Calculated properties

Cd2Fe2OF6 (Fd-3m)
functional: PBE+U
lattice constant a: 10.56 Å

Ni₂Sn₃O₈ (C2, no. 5)
functional: PBE+U
lattice constant a: 9.051 Å
lattice constant b: 6.372 Å
lattice constant c: 5.745 Å
β of the conventional cell: 101.6 °

KNO3 (R3m), +1% uniaxial strain along [1-100]
functional: GGA-PBE
lattice constant a: 5.559 Å
lattice constant c: 9.388 Å
density: 2.018 g/cm³
mean distance to the nearest neighbour: 1.586 Å
shortest distance from N to its first shell of neighbours: 1.270 Å
longest distance from N to its first shell of neighbours: 1.271 Å
measured: unstrained KNO3 (R3m): a = 5.47, c = 8.992 Å (298 K, diffraction); unstrained KNO3 (α, Pnma): density 2.11 g/cm³ (289 K)

MgZnSn₂O₆ (R3, no. 146), pressurized to 2 GPa
functional: GGA-PBEsol
lattice constant a: 5.276 Å
lattice constant c: 14.01 Å
density: 6.239 g/cm³
mean distance to the nearest neighbour: 2.031 Å
shortest distance from Mg to its first shell of neighbours: 2.044 Å
longest distance from Mg to its first shell of neighbours: 2.169 Å

BaMnSn₂ (I4/mmm, no. 139)
functional: GGA-PBEsol
lattice constant a: 4.418 Å
lattice constant c: 24.00 Å
density: 6.091 g/cm³
mean distance to the nearest neighbour: 2.975 Å

Be₂Ir₄GaAl (R-3m, no. 166), (0001)-plane biaxial strain: +0.8%
functional: r²SCAN
lattice constant a: 4.151 Å
lattice constant c: 20.05 Å
density: 14.71 g/cm³
mean distance to the nearest neighbour: 2.482 Å
shortest distance from Al to its first shell of neighbours: 2.507 Å
longest distance from Al to its first shell of neighbours: 2.535 Å

CsLiSnN₂ (P-4m2, no. 115)
functional: GGA-PBEsol
lattice constant a: 3.744 Å
lattice constant c: 6.776 Å
density: 5.009 g/cm³
mean distance to the nearest neighbour: 2.299 Å
shortest distance from Cs to its first shell of neighbours: 3.056 Å
longest distance from Cs to its first shell of neighbours: 3.744 Å

LiAlSn₂P₄ (I-4, no. 82), pressurized to 3 GPa
functional: GGA-PBE
lattice constant a: 5.605 Å
lattice constant c: 11.36 Å
density: 3.679 g/cm³
mean distance to the nearest neighbour: 2.401 Å

MoNbTi₂O₈ (C2/m, no. 12), pressurized to 2 GPa
functional: GGA-PBEsol
lattice constant a: 9.417 Å
lattice constant b: 5.826 Å
lattice constant c: 4.710 Å
density: 5.305 g/cm³
mean distance to the nearest neighbour: 1.963 Å
shortest distance from Mo to its first shell of neighbours: 1.978 Å

β-Nb₂N, (0001)-plane biaxial strain: -1.2%
functional: LDA
lattice constant a: 5.173 Å
lattice constant c: 4.977 Å
density: 8.629 g/cm³
mean distance to the nearest neighbour: 2.126 Å
shortest distance from N to its first shell of neighbours: 2.125 Å
longest distance from N to its first shell of neighbours: 2.130 Å
measured: unstrained Nb2N (phase not stated): density 8.08 g/cm³; unstrained Nb2N (β, P-31m): a = 5.267, c = 4.988 Å

AgNa₄Cl₅ (Immm, no. 71), (001)-plane biaxial strain: -4.5%
functional: GGA-PBEsol
lattice constant a: 3.773 Å
lattice constant b: 5.311 Å
lattice constant c: 20.45 Å
density: 3.057 g/cm³
mean distance to the nearest neighbour: 2.656 Å
shortest distance from Cl to its first shell of neighbours: 2.656 Å

In2GaAlAs4 (Pmm2), +1% biaxial strain in the (100) plane
functional: GGA-PBE
lattice constant a: 4.185 Å
lattice constant b: 4.257 Å
lattice constant c: 12.07 Å
density: 4.835 g/cm³
mean distance to the nearest neighbour: 2.573 Å
shortest distance from In to its first shell of neighbours: 2.657 Å

fcc Ni, (111)-plane biaxial strain: +0.8%
functional: GGA-PBE
lattice constant a: 3.530 Å
density: 8.865 g/cm³
mean distance to the nearest neighbour: 2.485 Å
shortest distance from Ni to its first shell of neighbours: 2.485 Å
longest distance from Ni to its first shell of neighbours: 2.506 Å
strain normal to the (111) plane: -0.468 %
measured: unstrained Ni (Fm-3m): a = 3.524 Å (powder, standard reference value, from (222) reflection, X-ray diffraction), density 8.9 g/cm³ (fibre)

TbAu₂In (Fm-3m, no. 225)
functional: GGA-PBEsol
lattice constant a: 6.898 Å
density: 13.51 g/cm³
mean distance to the nearest neighbour: 2.987 Å
measured: a = 6.913 Å

Ti₂S₃Se, freestanding sheet
functional: GGA-PBEsol
lattice constant a: 3.322 Å
lattice constant b: 5.753 Å
mean distance to the nearest neighbour: 2.405 Å
height between the outermost atoms: 3.140 Å

AuIn (Cm, no. 8)
functional: GGA-PBEsol
lattice constant a: 11.84 Å
lattice constant b: 3.362 Å
lattice constant c: 7.106 Å
density: 12.49 g/cm³
mean distance to the nearest neighbour: 2.811 Å
β of the conventional cell: 118.4 °

Sn₃S₅Se (P3m1, no. 156), pressurized to 1 GPa
functional: PBE+D3(BJ)
lattice constant a: 3.683 Å
lattice constant c: 17.09 Å
density: 4.925 g/cm³
mean distance to the nearest neighbour: 2.595 Å
shortest distance from Sn to its first shell of neighbours: 2.582 Å
longest distance from Sn to its first shell of neighbours: 2.680 Å

GeBiSbTe₄ (I-4m2, no. 119)
functional: LDA
lattice constant a: 6.041 Å
lattice constant c: 11.96 Å
density: 6.954 g/cm³
mean distance to the nearest neighbour: 2.965 Å

B₄N₃P (Imm2, no. 44)
functional: PBE+D3(BJ)
lattice constant a: 2.671 Å
lattice constant b: 13.36 Å
lattice constant c: 4.725 Å
density: 2.290 g/cm³
mean distance to the nearest neighbour: 1.513 Å

Hf₅NbN₆ (C2/m, no. 12), uniaxial [100] strain of -1%
functional: GGA-PBEsol
lattice constant a: 9.898 Å
lattice constant b: 4.480 Å
lattice constant c: 6.358 Å
density: 13.28 g/cm³
mean distance to the nearest neighbour: 2.211 Å
shortest distance from N to its first shell of neighbours: 2.191 Å

Bi2MoN2O2 (P-6m2), at 2.5 GPa
functional: GGA-PBE
lattice constant a: 3.401 Å
lattice constant c: 10.36 Å
density: 9.177 g/cm³
mean distance to the nearest neighbour: 2.202 Å
mean distance from the Bi site to its 6 nearest neighbours: 2.547 Å

WMoS₂Se₂ (P3m1, no. 156), (0001)-plane biaxial strain: +0.5%
functional: PBE+D3(BJ)
lattice constant a: 3.227 Å
lattice constant c: 12.37 Å
density: 7.470 g/cm³
mean distance to the nearest neighbour: 2.451 Å
shortest distance from S to its first shell of neighbours: 2.407 Å
longest distance from S to its first shell of neighbours: 2.415 Å

MnRuO₃ (R3c, no. 161), (0001)-plane biaxial strain: -1%
functional: GGA-PBE
lattice constant a: 4.957 Å
lattice constant c: 14.46 Å
density: 6.605 g/cm³
mean distance to the nearest neighbour: 1.954 Å
shortest distance from O to its first shell of neighbours: 1.933 Å
longest distance from O to its first shell of neighbours: 2.110 Å

Pt₈GeSi₇ (Pm, no. 6)
functional: r²SCAN
lattice constant a: 5.650 Å
lattice constant b: 3.611 Å
lattice constant c: 11.98 Å
density: 12.44 g/cm³
mean distance to the nearest neighbour: 2.423 Å
β of the conventional cell: 90.08 °

BaPd₂PAs (P4/mmm, no. 123), (001)-plane biaxial strain: +1%
functional: GGA-PBEsol
lattice constant a: 4.308 Å
density: 7.221 g/cm³
mean distance to the nearest neighbour: 2.662 Å
shortest distance from As to its first shell of neighbours: 2.539 Å
longest distance from As to its first shell of neighbours: 2.689 Å
strain normal to the (001) plane: -1.102 %

WTiRu₂O₈ (P2/m, no. 10)
functional: r²SCAN
lattice constant a: 4.751 Å
lattice constant b: 2.863 Å
lattice constant c: 9.486 Å
density: 7.232 g/cm³
mean distance to the nearest neighbour: 1.945 Å
β of the conventional cell: 90.39 °

Zr₂HfTiO₈ (Immm, no. 71), (001)-plane biaxial strain: +1.6%
functional: GGA-PBEsol
lattice constant a: 6.421 Å
lattice constant b: 6.859 Å
lattice constant c: 6.732 Å
density: 6.013 g/cm³
mean distance to the nearest neighbour: 2.036 Å
shortest distance from Zr to its first shell of neighbours: 2.102 Å

BaFe₂P₄ (Fddd, no. 70)
functional: GGA-PBE
lattice constant a: 5.386 Å
lattice constant b: 9.505 Å
lattice constant c: 19.11 Å

GaAlO₃ (R-3, no. 148)
functional: GGA-PBEsol
lattice constant a: 4.888 Å
lattice constant c: 13.26 Å
density: 5.253 g/cm³
mean distance to the nearest neighbour: 1.885 Å

Na₂FeO₄ (Cmcm, no. 63), (001)-plane biaxial strain: -1.6%
functional: GGA-PBE
lattice constant a: 5.809 Å
lattice constant b: 9.198 Å
lattice constant c: 7.295 Å
density: 2.826 g/cm³
mean distance to the nearest neighbour: 1.856 Å
shortest distance from Fe to its first shell of neighbours: 1.643 Å
measured: Na2FeO4 (Cmcm): a = 5.675, b = 9.349, c = 7.16 Å (powder, diffraction cell quoted from ICSD 50478, on the paper's own axes)

Zr₃Cu (Pm-3m, no. 221), uniaxial [111] strain of -1%
functional: r²SCAN
lattice constant a: 4.299 Å
density: 7.048 g/cm³
mean distance to the nearest neighbour: 3.026 Å
shortest distance from Cu to its first shell of neighbours: 3.026 Å
longest distance from Cu to its first shell of neighbours: 3.054 Å
mean transverse strain: 0.397 %

In₂AlAsSb₂ (Imm2, no. 44), pressurized to 4.5 GPa
functional: r²SCAN
lattice constant a: 4.309 Å
lattice constant b: 13.03 Å
lattice constant c: 6.096 Å
density: 5.580 g/cm³
mean distance to the nearest neighbour: 2.557 Å
shortest distance from Al to its first shell of neighbours: 2.472 Å